Calculated properties

According to GGA-PBEsol, face-centered cubic Ir (at 5 GPa) has a volume per atom of 14 A^3/atom. In the lab, Ir (Fm-3m) at ambient pressure shows a volume of 14.15 Å³/atom (diffraction).
At the Stillinger-Weber (force field) level, zinc-blende CdTe (F4̄3m) shows a volume per atom of 34 A^3/atom. Measurements on CdTe (F-43m) find a volume of 34.01 Å³/atom (diffraction).